[hybrid DFT (HSE06)] CuRu3O12 (space group R3c): calculated min. direct gap = 0.24 eV
[hybrid DFT (HSE06)] Cu₃Co₃Te₂O₁₆ (space group P1): calculated min. direct gap = 1.52 eV, calculated E_g (with SOC) = 1.45 eV
[hybrid DFT (HSE06)] C₄H₁₈Cl₃GdN₆O₈ (space group C2/c): calculated min. direct gap = 6.22 eV
[hybrid DFT (HSE06)] ordered Cd₀.₅Zn₀.₅O (space group P4̄m2): calculated min. direct gap = 1.45 eV, calculated E_g (with SOC) = 1.43 eV
[hybrid DFT (HSE06)] MgSc₂V₂O₈ (space group C2): calculated min. direct gap = 2.91 eV
[DFT (r2SCAN)] Na3Y2ScO6 (space group C2/m): calculated min. direct gap = 5.00 eV
[hybrid DFT (HSE06)] Hg2TeBr3 (space group P21/c): calculated min. direct gap = 2.73 eV, calculated E_g (with SOC) = 2.62 eV, calculated min. direct gap (incl. SOC) = 2.65 eV; vs experiment: band gap = 2.03 eV (optical absorption edge)
[hybrid DFT (HSE06)] C₁₁H₁₈O₃S₂ (space group C2): calculated min. direct gap = 4.20 eV, calculated E_g (with SOC) = 4.20 eV
[hybrid DFT (HSE06)] CaPbMnBr₆ (space group P3̄1c): calculated min. direct gap = 4.09 eV, calculated E_g (with SOC) = 3.25 eV
[GW (G₀W₀@r2SCAN)] θ-Al₂O₃: calculated min. direct gap = 8.44 eV, renormalisation factor Z at the valence-band maximum = 0.81, QP weight at the CBM = 0.86; vs experiment: Al2O3 (sapphire, R-3c): band gap = 9.0 eV
[hybrid DFT (HSE06)] Ag₂CrF₈ (space group P1̄): calculated min. direct gap = 1.94 eV
[hybrid DFT (HSE06)] AsP (space group P21/m): calculated min. direct gap = 1.11 eV, calculated E_g (with SOC) = 0.23 eV, calculated min. direct gap (incl. SOC) = 1.10 eV; vs experiment: AsP (alloy, Cmce): band gap = 0.23 eV (FTIR absorption)
[hybrid DFT (HSE06)] C₁₃H₁₂Cl₂FeN₃O₃ (space group P1̄): calculated min. direct gap = 3.32 eV
[hybrid DFT (HSE06)] RaNH (space group I4mm): calculated min. direct gap = 2.42 eV, calculated E_g (with SOC) = 1.72 eV, calculated min. direct gap (incl. SOC) = 2.34 eV
[hybrid DFT (HSE06)] Pb(SH)₂ (space group Pm): calculated min. direct gap = 2.15 eV, calculated E_g (with SOC) = 1.40 eV, calculated min. direct gap (incl. SOC) = 1.55 eV
[hybrid DFT (HSE06)] MnZrCl₆ (space group R3̄): calculated min. direct gap = 3.99 eV